Compound	Space group	Case	Method	Result	expt.
Cu<sub>3</sub>TeS<sub>3</sub>Cl	R3m, no. 160	+3% biaxial strain in the (0001) plane	PBEsol	lattice constant a 7.497 Å; lattice constant c 9.924 Å; density 4.639 g/cm³; mean distance to the nearest neighbour 2.312 Å; shortest distance from Cl to its first shell of neighbours 2.459 Å; longest distance from Cl to its first shell of neighbours 2.459 Å	unstrained Cu3TeS3Cl (R3m): a = 7.35, c = 10.387 Å (diffraction)
PdNi<sub>3</sub>Si<sub>4</sub>	Pm, no. 6	-	PBE	density of states within about 0.2 eV of the Fermi level 0.277 states/eV per atom	-
InGaS<sub>3</sub>	C2/m, no. 12	-	SevenNet-l3i5 (machine-learned potential)	volume 22.2 Å³ per atom	-
Mo<sub>3</sub>Sb<sub>7</sub> (trimolybdenum heptaantimonide)	Im-3m, no. 229	+1% uniaxial strain along [111]	r²SCAN	lattice constant a 9.636 Å; density 8.464 g/cm³; mean distance to the nearest neighbour 2.809 Å; shortest distance from Sb to its first shell of neighbours 2.795 Å; longest distance from Sb to its first shell of neighbours 3.107 Å; mean transverse strain -0.248 %	unstrained Mo3Sb7 (cubic Ir3Ge7-type, Im-3m): a = 9.559 Å (single crystal, X-ray diffraction)